[DFT-LDA] cubic perovskite CsHgF3, -1.2% (111) biaxial strain: V/N = 18.0 Å^3/atom; vs experiment: unstrained CsHgF3 (Pm-3m): volume 19.09 Å³/atom (diffraction)
[optB88-vdW] TaMoZnPt (Pmmm): V/N = 15.7 Å^3/atom